DFT results

monoclinic LiBeAl3Si33C36 (Cm) was studied in r2SCAN, where its incompressibility equals 219 GPa.
Within r2SCAN, orthorhombic CaInGaO4 (Pnma) is found to have an incompressibility of 114 GPa.
Within r²SCAN+rVV10, tetragonal GeS2 (I-42d) is found to have an incompressibility of 27 GPa. In experiments on GeS2 (amorphous), the bulk modulus is 13.5 GPa.
monoclinic LiRh3O6 (Cm) was studied in r2SCAN, where its incompressibility equals 153 GPa.
triclinic Rb5Ba3WSb3O16 (P1) was studied in r2SCAN, where its incompressibility equals 41 GPa.
orthorhombic SrIrO3 (Pnma) was studied in r2SCAN, where its incompressibility equals 81 GPa. In experiments on it, the bulk modulus is 187.1 GPa.
Within r2SCAN, orthorhombic B11C12N9 (Fmm2) is found to have an incompressibility of 128 GPa.
Within r2SCAN, rhombohedral La2Ga2Sb (R-3m) is found to have an incompressibility of 62 GPa.